Computed values

Formula  Space group  Case  Functional  Remark  Result  expt.
CaLa2ZrO6  R-3  -  DFT (LDA)  -  theoretical band gap 4.2 eV  -
As2SSe2  R-3m  nanosheet, 3 layers  HSE06+D3  -  cleavage energy 0.3 J/m²  -
Sn5Te6  C2/m  -  DFT-HSE06  doubtful: it includes the strain energy of another functional's geometry  formation energy -0.2 eV per atom  -
AlBrI2  Cm  neutral Al_{i} center, 36-atom cell  DD-r2SCANH  -  theoretical gap between filled and empty levels 1.998 eV; net spin moment of the cell 1 μB; largest spin moment on one atom 0.208 μB  -
ZB GaAs  -  gallium-site vanadium, 1 in 16  DFT-r2SCAN  -  substitution energy 0.8 eV  -
RbTeF6  -  (11-20)-oriented film, about 8 Å thick (on the ordered crystal's own axes), with Cl for the outermost F  DFT (LDA)  -  work function 7.1 eV  -
Cu2Al5  R-3m  neutral Al_{Cu} center, 49-atom cell  DFT-PBEsol  -  density of states within about 0.4 eV of the Fermi level 0.353 states/eV per atom  -
V3Mo2Ru  P4/mmm  (110) surface, 4.3 Å film  DFT-r2SCAN  -  mean distance to the nearest neighbour 2.458 Å; distance between the film's outermost nuclei 2.002 Å; shortest distance between two atoms 2.418 Å  -
VRh3  P6_3/mmc  neutral Rh_{V} center, 24-atom cell, V-rich  MACE-MPA-0 (machine-learned potential)  -  formation energy 2.1 eV  -
4H-SnS2  P6_3mc  Te_{S} center (site 2 of 2), 1 in 16  DFT (LDA)  doubtful: it includes the strain energy of another functional's geometry  substitution energy 1.0 eV  -
CaPd2NiGa4(10-10) surface  R-3m  6.0 Å film  HISS  doubtful: it includes the strain energy of another functional's geometry  surface energy 1.2 J/m²  -
Sr2AlGeAs(010) surface  P2_1/m  12.8 Å film  HISS  -  theoretical band gap 0.8 eV  -
Pd2Au4In3  C2/c  (001) surface, 7.6 Å film  DFT-r2SCAN  -  work function 4.6 eV  -
Mg4La2PdPt  Amm2  -  SevenNet-l3i5 (machine-learned potential)  -  volume 24 Å³ per atom  -
Y4PdNi  C2/c  -  PET-OMat-S (machine-learned potential)  without LO-TO splitting  highest zone-center phonon frequency 172 cm⁻¹  -
Sc8C2N3  C2/m  -  DFT-r2SCAN  -  lattice constant a 11.29 Å; lattice constant b 6.529 Å; lattice constant c 5.633 Å; density 3.606 g/cm³; mean distance to the nearest neighbour 2.231 Å; β of the conventional cell 109.2 °  -
Pt3NiAl5  P3m1  Pb substituting for Al (site 4 of 5), 1 in 20  MS-PBEl  doubtful: it includes the strain energy of another functional's geometry  substitution energy 1.8 eV  -
TaNbMo2S8  Pmm2  Bi_{Nb} center, 1 in 4  BEEF-vdW  -  density of states within about 0.4 eV of the Fermi level 0.250 states/eV per atom  -
Sn4PbSe5S  C2/m  -  DFT-HSE06  -  theoretical band gap 0.0 eV  -
lambda-MnO2  -  -  DFT-r2SCAN  not the ground state  largest spin moment on one atom 2.711 μB  MnO2 (P42/mnm): ordered moment 2.34 μB (for Mn)
Pb8S3SeTe4  R-3m  neutral Li_{i} center, 32-atom cell  DFT-r2SCAN  -  theoretical widest gap near the Fermi level 0.747 eV; theoretical gap between filled and empty levels 0.000 eV  -
Fr2AgAuCl6  I4/mmm  neutral Cl vacancy (next to 1 Ag), 30-atom cell  DD-RSH-CAM  doubtful  net spin moment of the cell 0.500 μB; largest spin moment on one atom 0.271 μB  -
BaIrGe  P4/nmm  Si substituting for Ge, 1 in 16  BEEF-vdW  doubtful: it includes the strain energy of another functional's geometry  substitution energy -0.4 eV  -
CsKLiAlH6  F-43m  -  DFT-r2SCAN  -  transverse speed of sound in a polycrystal 2.460 km/s; elastic Debye temperature 342.1 K  -